formula, space group, case, theory, remark, average volume per atom [Å3/atom], observed
WV, "Cmmm, No. 65", biaxially strained by -3% in the (001) plane, CHGNet 0.3.0 (machine-learned potential), -, 14.6, -
cubic K2SnBr6, Fm-3m, at 2 GPa, r²SCAN, -, 30.3, -
AlMo2Ru, "Fm-3m, No. 225", -, MACE-MPA-0 (machine-learned potential), -, 15.1, -
ordered Si0.5Sn0.5, "P63mc, No. 186", P = 2 GPa, PET-OMAD-S (machine-learned potential), -, 26.0, -
TiSiO4, C2, -1% biaxial strain in the (010) plane, MACE-MPA-0 (machine-learned potential), -, 15.7, -
Cu3Co, "Fm-3m, No. 225", -, DFT-LDA, doubtful, 10.7, -
Ti5Te4, I4/m, at 2 GPa, GGA-PBE, -, 21.0, Ti5Te4 (I4/m) at ambient pressure: volume = 21.65 Å³/atom (diffraction)
Ta2VC3, C2/c, -, GGA-PBEsol, -, 10.4, -
Ti2NbC2Si, "P-6m2, No. 187", -, GGA-PBE, -, 12.4, -
Sn4In2CuAg9, "Cm, No. 8", uniaxial strain ∥ [100]: +1%, GGA-PBEsol, -, 19.0, -
ordered W0.5Mo0.5N, "Cc, No. 9", biaxially strained by -3% in the (001) plane, SevenNet-0 (machine-learned potential), -, 9.9, -
ordered Hf0.75Zr0.25O2, "P-4m2, No. 115", uniaxial strain ∥ [100]: +1.5%, PET-OMat-S+D3(BJ) (machine-learned potential), -, 11.2, -